Computed values

HSE run on MnP-type PtGe, (110) slab, 4.7 Å slab (remark: doubtful: it includes the strain energy of another functional's geometry) finished: surface energy = 1.28 J/m²
WC run on CaMgS₂ [Cmcm], (001) slab, 16.4 Å slab (remark: doubtful: it includes the strain energy of another functional's geometry) finished: surface energy = 0.36 J/m²
r²SCAN run on Cu2InAlO4 [C2/m], neutral Cu vacancy (site 1 of 3), 32-atom cell finished: theoretical widest gap near the Fermi level = 1.385 eV, theoretical gap between filled and empty levels = 0.000 eV
HSE run on Y2CoPdC [P4/mmm], Zn substituting for Pd, 1 in 6 finished: substitution energy = 1.11 eV
vdW-DF run on Mg5SSe4 [Immm], (010) surface, 5.4 Å film finished: theoretical smallest direct gap = 2.745 eV
r²SCAN run on Ru2PtNiAl4 [P4mm] finished: density of states within about 0.2 eV of the Fermi level = 0.366 states/eV per atom
WC run on Cu₂AgInTiSe₄ [P-42m] finished: theoretical band gap = 1.09 eV
DFT-LDA run on TiRuAl₅ [P4/mmm], Hf_{Ti}, 1/4 substitution (remark: doubtful: it includes the strain energy of another functional's geometry) finished: substitution energy = -0.13 eV
HSE run on CeNiGa [P-62m], V_{Ga}⁰, 27 atoms per supercell, pure elements as reference (remark: doubtful: it includes the strain energy of another functional's geometry) finished: formation energy = 2.96 eV
TM run on MgAg₂Sn [P4/mmm], Cᵢ⁰, supercell of 32 atoms finished: density of states within about 0.4 eV of the Fermi level = 0.318 states/eV per atom
GGA-PBEsol run on Pb3CdSnTe5 [Cm] (remark: doubtful: it relaxed to a cell whose proportions differ from the given one's by over 8%) finished: bulk modulus = 47 GPa
r²SCAN run on MgZn5Se2Te4 [P3m1], neutral Se interstitial, 36-atom cell finished: largest shift of a host atom = 0.806 Å
GGA-PBEsol run on YAuSi [Pnma] finished: volume = 19.1 Å³ per atom [measured: YAuSi (P63mc): volume 20.03 Å³/atom (diffraction)]
PET-MAD-S 1.6 (machine-learned potential) run on Cd₂ZnTe₃ [C2] finished: formation energy = -0.58 eV per atom
GGA-PBEsol run on YMn2Pd9 [P4/mmm] (remark: not the ground state) finished: density of states within about 0.4 eV of the Fermi level = 0.818 states/eV per atom, spin polarisation near the Fermi level = 5.19 %, largest spin moment on one atom = 3.899 μB
r²SCAN run on LiBaSb [P6₃/mmc], Zn_{Li}, 1/8 substitution (remark: doubtful) finished: lattice constant c = 9.296 Å